Calculated properties

GGA-PBEsol gives Sr₂TiPbO₆ (space group I4/m) (remark: doubtful: it includes the strain energy of another functional's geometry) a formation energy of -2.52 eV/atom.
GGA-PBE gives CdAuAlO₄ (space group R3m) a formation energy of -1.17 eV/atom.
r²SCAN gives Nb6C5N (space group C2/m) a formation energy of -0.79 eV/atom.
WC predicts that Ti2CdPb (space group Pmmm) has a formation energy of 0.01 eV/atom.
GGA-PBEsol gives willemite-II Si₃N₄ a formation energy of -1.18 eV/atom. When Si3N4 (β, P63) is measured, the formation enthalpy is -827.8 kJ/mol.
RPBE predicts that MnBi (space group P6₃/mmc) (moments aligned ferromagnetically) (remark: doubtful: it includes the strain energy of another functional's geometry) has a formation energy of 0.14 eV/atom. Experimentally, MnBi (P63/mmc) has a formation enthalpy of -19.7 kJ/mol.
LAK gives AgGaS2 (space group P-4m2) (remark: doubtful: it includes the strain energy of another functional's geometry) a formation energy of -0.71 eV/atom. Measurements on AgGaS2 (I-42d) find a formation enthalpy of -302.8 kJ/mol (298 K, EMF).
GGA-PBEsol gives CaGeCO (space group R3m) a formation energy of 0.03 eV/atom.
WC predicts that SnSi3Se8 (space group P-4) (remark: doubtful: it includes the strain energy of another functional's geometry) has a formation energy of -0.37 eV/atom.
GGA-PBE predicts that Ga₃B₂As₅ (space group R3m) (remark: doubtful: it includes the strain energy of another functional's geometry) has a formation energy of -0.01 eV/atom.
r2SCAN+SOC gives Hf₃ScTi₄Si₈ (space group Pm) (remark: doubtful: it includes the strain energy of another functional's geometry) a formation energy of -0.81 eV/atom.
AM05 predicts that Rb₂PbCdCl₆ (space group P4/mmm) has a formation energy of -1.51 eV/atom.
GGA-PBE predicts that Hf₄BNS₂ (space group P3̄m1) (remark: doubtful: it includes the strain energy of another functional's geometry) has a formation energy of -1.35 eV/atom.
MACE-MPA-0 (machine-learned potential) predicts that Mn3Co2NiSi6 (space group Cmmm) has a formation energy of -0.31 eV/atom.
GGA-PBEsol gives CsNa₂CuTe₂ (space group P4mm) a formation energy of -0.39 eV/atom.
SevenNet-l3i5+D3(BJ) (machine-learned potential) predicts that Al₂CS (space group R3m) has a formation energy of -0.51 eV/atom.
PBE+D3(BJ) predicts that wurtzite BP (space group P6₃mc) has a formation energy of -0.50 eV/atom. When BP (cubic, F-43m) is measured, the formation enthalpy is -27.6 kcal/mol (298 K).
GGA-PBEsol predicts that AlCu (space group Pm-3m) (started as CsCl type) has a formation energy of -0.16 eV/atom. In experiments on AlCu (C2/m), the formation enthalpy is -9.8 kcal/mol (298 K).
WC predicts that PdPt₃ (space group R3̄m) (remark: doubtful: it includes the strain energy of another functional's geometry) has a formation energy of -0.02 eV/atom.
GGA-PBE gives SrBiCuO₃ (space group Cmcm) a formation energy of -1.34 eV/atom.
PET-OMAD-S (machine-learned potential) gives ordered Sn₀.₂₅Ge₀.₃₇₅Si₀.₃₇₅ (space group P3m1) a formation energy of 0.09 eV/atom.
GGA-PBEsol predicts that Cd₂NbC₂ (space group Imm2) has a formation energy of 0.87 eV/atom.
GGA-PBE predicts that CdGa₂Se₄ (space group P1) (remark: doubtful: it includes the strain energy of another functional's geometry) has a formation energy of -0.58 eV/atom.
GGA-PBE gives Cu₃SiTe (space group Pmmm) a formation energy of 0.30 eV/atom.
GGA-PBE gives CaZnGeSe₃ (space group P6̄) a formation energy of -0.61 eV/atom.
GGA-PBE predicts that PdNi₃GeSi₃ (space group Pm) has a formation energy of -0.44 eV/atom.
PBE+rVV10L gives Ta₂WN₃ (space group P6̄2m) (remark: doubtful: it includes the strain energy of another functional's geometry) a formation energy of -0.94 eV/atom.
PET-MAD-S 1.6 (machine-learned potential) gives Ge₃N₄ (space group I4̄3d) a formation energy of -0.13 eV/atom. Experimentally, Ge3N4 (phase not stated) has a formation enthalpy of -65.3 kJ/mol, or -0.0967 eV/atom (298 K).
SCAN gives Co2GeSi (space group P21/m) (remark: doubtful: it includes the strain energy of another functional's geometry) a formation energy of -0.33 eV/atom.
GGA-PBE predicts that Ba₂BiNbO₆ (space group P4/mmm) (remark: doubtful: it includes the strain energy of another functional's geometry) has a formation energy of -2.31 eV/atom.
RPBE predicts that Ba₂In₂O₅ (space group Ima2) (remark: doubtful: it includes the strain energy of another functional's geometry) has a formation energy of -1.86 eV/atom.
GGA-PBEsol predicts that HfSi₃O₈ (space group Immm) has a formation energy of -2.87 eV/atom.